First-principles data

Within PBEsol+U, monoclinic GdNbO4 is found to have a magnetic moment per atom of 1.2 Bohr magnetons per atom.
Al3CoTi4 (space group Cm, No. 8) ((001) in-plane biaxial strain of +1%) was studied in r²SCAN, where its cell length a equals 10.63 Å, its cell length b equals 3.053 Å, its c-axis lattice parameter equals 9.083 Å, its mass density equals 4.439 g cm⁻³, its mean nearest-neighbor separation equals 2.620 Å and its shortest Al–neighbor distance in the first coordination shell equals 2.562 Å.
Within MS1, BaHf2O6Sr (space group Fm-3m, No. 225) is found to have a ΔE_f of -3.5 eV per atom.
CoNiB (space group Aem2) (+0.75% biaxial strain in the (100) plane) was studied in GGA-PBEsol (remark: doubtful), where its magnetic moment per atom equals 0.2 Bohr magnetons per atom.
Within r²SCAN+rVV10, AgNi3Sn3 (space group Cm, No. 8) (in the Ni3CuSn3 lattice) is found to have a D(E) averaged from about 0.2 eV below to about 0.2 eV above E_F of 0.486 states/eV per atom.
Within GGA-PBEsol, CoNb4NiW2 (space group R-3m, No. 166) ((0001) in-plane biaxial strain of +1%) is found to have a D(E) averaged from about 0.2 eV below to about 0.2 eV above E_F of 0.884 states/eV per atom, a spin polarization near the Fermi level of 17.42 %, a maximum spin magnetic moment on a single atom of 1.040 μ_B, an E_strain of 2.988 meV per atom and a ⟨σ_∥⟩ (tension positive) of 3.482 GPa.
AlNbRu2 (space group Fm-3m, No. 225) was studied in r²SCAN, where its cell length a equals 6.155 Å, its mass density equals 9.173 g cm⁻³ and its mean nearest-neighbor separation equals 2.665 Å. Experimentally, it has a = 6.135 Å (diffraction).
Within MACE-MPA-0 (machine-learned potential), Co3Ni3W2 (space group R32, No. 155) is found to have a shear modulus (VRH average) of 78.29 GPa, a Hill-averaged Young's modulus of 214.4 GPa, a C11 of 381.6 GPa, a C12 of 243.6 GPa, a C13 of 214.5 GPa and a C33 of 353.0 GPa.